triplite Mn2(PO4)F: calculated and measured properties

Volume
- expt.: 11.92 Å³/atom (diffraction)
- calculated, r2SCAN+U: 12 Å³/atom
- calculated, r2SCAN+rVV10: 11.78 Å³/atom

Curie-Weiss temperature
- expt.: -50 K (Curie-Weiss fit above about 100 K, magnetic susceptibility)
- calculated, r2SCAN+U: -37 K